Computed values

We ran r2SCAN+U+rVV10 shifted to the HSE06 gap on monoclinic Na$_2$MnI$_2$Cl$_2$ (space group C2/m, monoclinic) and found that its direct absorption edge (α = 1 μm⁻¹) is 4.78 eV, its computed absorption onset relative to the band gap is 0.29 eV, its direct absorption edge (α = 10 μm⁻¹) is 5.04 eV, its direct-transition absorption coefficient α(589 nm) is 0.00 per μm and its ideal solar cell efficiency η (thickness L = 0.5 μm, direct absorption) is 0.0 %.
We ran r2SCAN+rVV10 on monoclinic cesium manganese neptunium selenide (Cs$_2$MnNp$_2$Se$_6$) (space group C2/m, monoclinic) and found that its energy above the convex hull is 47 meV/atom, its atomization energy per atom is 4.31 eV/atom, its crystal density is 5.73 g cm⁻³ and its formation enthalpy with spin-orbit coupling is -1.480 eV/atom.
In experiments on Pu(TeO3)2 (P21/c), the volume is 14.92 Å³/atom (diffraction). When monoclinic Pu(TeO$_3$)$_2$ (space group P2$_1$/c, monoclinic) is calculated with r2SCAN+U, the V/N is 15.3 Å^3/atom.
We ran r2SCAN+SOC on C14H16CdN2O6 (space group P21/c) and found that its SOC-induced valence-band spin splitting is 0.00 meV, its linear spin-splitting coefficient for holes is 0.00 eV Å, its spin splitting of the conduction band is 0.00 meV and its spin-splitting coefficient α for conduction electrons is 0.00 eV Å.
We ran r2SCAN on orthorhombic CaAg$_2$GeS$_4$ (space group I222, orthorhombic) and found that its energy above the convex hull is 33 meV/atom, its atomization energy per atom is 3.76 eV/atom and its crystal density is 4.33 g cm⁻³.
We ran r2SCAN+U+rVV10 on trigonal nickel technetium iodide (NiTcI$_6$) (space group P-31m, trigonal) and found that its electron eff. mass (ab plane) is 32 m_e and its c-axis electron effective mass is 0.64 m_e.
We ran r2SCAN+U+rVV10 on triclinic lithium titanium iodide (LiTi$_2$I$_6$) (space group P-1, triclinic) and found that its mean net atomic charge of Li from Bader analysis is 0.90 e, its mean net atomic charge of Ti from Bader analysis is 1.50 e and its mean net atomic charge of I from Bader analysis is -0.65 e.
We ran r2SCAN on NiRhIn2 (space group P4/mmm) and found that its mean net atomic charge of Ni from Bader analysis is -0.35 e, its mean net atomic charge of Rh from Bader analysis is -0.70 e and its mean net atomic charge of In from Bader analysis is 0.53 e.
When NaLiTeS3 (space group P2_1/m) is calculated with r2SCAN, the V$_{zz}$ at the Na nucleus is -0.33 ×10²¹ V/m², the electric field gradient asymmetry η at the sodium nucleus is 0.03, the size of the Na NMR quadrupolar coupling C$_Q$ is 0.832 MHz, the highest NQR transition frequency for Na is 0.416 MHz, the V$_{zz}$ at the Li nucleus is 0.067 ×10²¹ V/m² and the electric field gradient asymmetry η at the lithium nucleus is 0.46.
We ran r2SCAN+rVV10 on CsEuZnSe3 (space group Cmcm) and found that its Eu 5d partial density of states at the Fermi level per eV per Eu atom is 0.038, its Eu 4f partial density of states at the Fermi level per eV per Eu atom is 1.58, its Zn 3d partial density of states at the Fermi level per eV per Zn atom is 0.011 and its Se 4p partial density of states at the Fermi level per eV per Se atom is 0.31.
We ran r2SCAN+U on K4BiPu3O12 (space group P-1) and found that its enthalpy of formation is -2.41 eV/atom.
When BaAg2Te2 (space group Pnma) is calculated with r2SCAN+rVV10, the 5p-projected electron count per Te site in the occupied bands is 5.1 and the occupied Te 5p band centre relative to the VBM is -2.56 eV.